Simulation summary

1. tetragonal strontium titanate (I4/mcm): HSEsol mean atomic volume 11.5 Å^3/atom [experiment: volume 11.84 Å³/atom (diffraction)]
2. hexagonal Zn14HgCu (P-6m2): r2SCAN+rVV10 mean atomic volume 14.2 Å^3/atom
3. orthorhombic Mo2Te3Se (Cmce): r2SCAN+rVV10 mean atomic volume 24.5 Å^3/atom
4. orthorhombic uranium borocarbide (P2_12_12_1): r2SCAN mean atomic volume 12.8 Å^3/atom